DFT results

strontium gallium tantalate (Sr2GaTaO6) [I4/m, No. 87] by LDA => calculated energy gap 4.23 eV
PbHg6Se7 [R3m, No. 160] by PBE => calculated energy gap 0.00 eV
HfPtS2Te2, two-dimensional (2D) nanosheet by PBE => calculated energy gap 0.00 eV
Zr3C [P6_322, No. 182] by PBEsol => calculated energy gap 0.00 eV
LaBiAl2O6 [I-42m, No. 121] by PBE => calculated energy gap 2.55 eV
aluminium tantalate (AlTaO4) [P-4m2, No. 115], external pressure of 6 GPa by GW (G₀W₀@LDA) => calculated energy gap 5.01 eV
aluminum arsenide (AlAs), +6.75% shear, axes [110] and [001] by HSE06@PBE => calculated energy gap 1.68 eV; vs observed: unstrained AlAs (F-43m): band gap 2.23 eV (4 K)
HgZnAl6 [P4/mmm], +2.4% biaxial strain in the (110) plane, other dimensions held by PBEsol => calculated energy gap 0.00 eV